According to GGA-PBEsol, HfSnO4 in P-4m2 has a theoretical smallest direct gap of 2.034 eV.

According to HSE06+D3, the aluminum tin iodide Al2SnI6 in R3 (keeping the Ga2SnI6 lattice) has a theoretical smallest direct gap of 2.905 eV.

According to r2SCAN+D3(BJ), the aluminum indium chloride AlInCl6 in C2/c has a theoretical smallest direct gap of 4.375 eV.

According to HSE06@PBE, lead(II) zirconate in P4mm has a theoretical smallest direct gap of 3.703 eV.

At the DFT-LDA level, the indium gallium phosphide In2Ga5P7 in R3m (+4.5% strain along the [0001] axis, no transverse cell relaxation) shows a theoretical smallest direct gap of 0.398 eV.

At the r²SCAN level, the lithium bismuth oxide Li3BiO4 in I4/mmm shows a theoretical smallest direct gap of 1.716 eV.

At the DFT-LDA level, Mg2Ge2P3As in C2 shows a theoretical smallest direct gap of 1.387 eV.

According to DD-PBE0, CsYCdCl6 in P312 has a theoretical smallest direct gap of 7.451 eV.

According to HSE06+D3(BJ), C3H5N3O8 in Cmc21 (pressurized to 2 GPa) has a theoretical smallest direct gap of 5.580 eV.

At the HSE level, Ag2SnS2Te in Cmc21 shows a theoretical smallest direct gap of 1.216 eV.

At the HSE06+D3 level, the titanium tungsten oxide TiW2O8 in P-3m1 shows a theoretical smallest direct gap of 4.086 eV and a hole mass (harmonic mean over directions) of 3.399 m_e.

At the GGA-PBEsol level, Cd2SnGeP2As2 in C2 (remark: doubtful: the gap is so narrow that the bands may be crossed or inverted) shows a theoretical smallest direct gap of 0.109 eV.

At the HSE06+D3(BJ) level, C8H12Se4 in P-1 shows a theoretical smallest direct gap of 2.289 eV.

According to HSE, K9NTe3 in Pm-3m has a theoretical smallest direct gap of 0.861 eV.

At the HSE level, Ge2TeS3 in C2 (-1% axial strain in the [010] direction) shows a theoretical smallest direct gap of 2.742 eV and a median energy of the optical transitions of 6.159 eV.

At the r²SCAN level, the tin tantalum oxide Sn2Ta2O7 in C2/m ((001)-plane biaxial strain: +3%, cell clamped out of plane) shows a theoretical smallest direct gap of 2.540 eV.

According to HLE16, SnC2N2Te2 in P-1 has a theoretical smallest direct gap of 2.180 eV.

According to M06-SX, the magnesium silver zirconium selenide MgAg2ZrSe4 in I-4 ((001)-plane biaxial strain: +3.6%, cell clamped out of plane) has a theoretical smallest direct gap of 3.340 eV and a hole mass (harmonic mean over directions) of 1.106 m_e.

At the HSE level, HfGeO4 in I41/a shows a theoretical smallest direct gap of 6.405 eV.

According to HSE06+D3, BiSbSe2Te in R-3m has a theoretical smallest direct gap of 1.080 eV. Measurements on BiSbSe2Te (alloy, R-3m) find a band gap of 0.16 eV (300 K, onset of infrared transmittance).

At the HSE06+D3(BJ) level, C4H6N4O3S2 in P-1 (pressurized to 6 GPa) shows a theoretical smallest direct gap of 4.219 eV.

According to N12, CaSbTe3 in R-3 has a theoretical smallest direct gap of 0.976 eV.

At the HSEsol level, cobalt phosphoselenide in P21/c (pressurized to 6 GPa) shows a theoretical smallest direct gap of 1.521 eV.

At the HSE level, Rb2Sb2TeSe3 in P1 shows a theoretical smallest direct gap of 2.061 eV.

According to HSE, K4Na2SbBi in P-6m2 (-3.6% axial strain in the [1-100] direction) has a theoretical smallest direct gap of 0.545 eV, an energy relative to the unstrained cell of 4.069 meV/atom and a uniaxial stress, positive in tension of -1.151 GPa.

At the GGA-PBEsol level, the lanthanum scandium gallium oxide La4ScGa3O12 in P-1 (keeping the La4AlGa3O12 lattice) shows a theoretical smallest direct gap of 4.494 eV.

According to evGW0@r2SCAN, CaGe4O9 in C2 ((010)-plane biaxial strain: +1%, cell clamped out of plane) has a theoretical smallest direct gap of 5.888 eV.

According to CAM-B3LYP, In5P2Sb3 in Imm2 has a theoretical smallest direct gap of 2.580 eV.

According to HSE, the yttrium copper selenide Y3CuSe6 in P-1 (remark: doubtful) has a theoretical smallest direct gap of 0.542 eV.

According to SCAN0, Cu2InAlS2Se2 in P1 (pressurized to 3 GPa) has a theoretical smallest direct gap of 2.796 eV.

According to MN12-SX, the aluminum silicide Al6Si5 in R-3c (-1% axial strain in the [0001] direction) has a theoretical smallest direct gap of 1.392 eV and a hole mass (harmonic mean over directions) of 0.387 m_e.

At the mBEEF level, C18H12N2Te2 in C2 shows a theoretical smallest direct gap of 2.667 eV.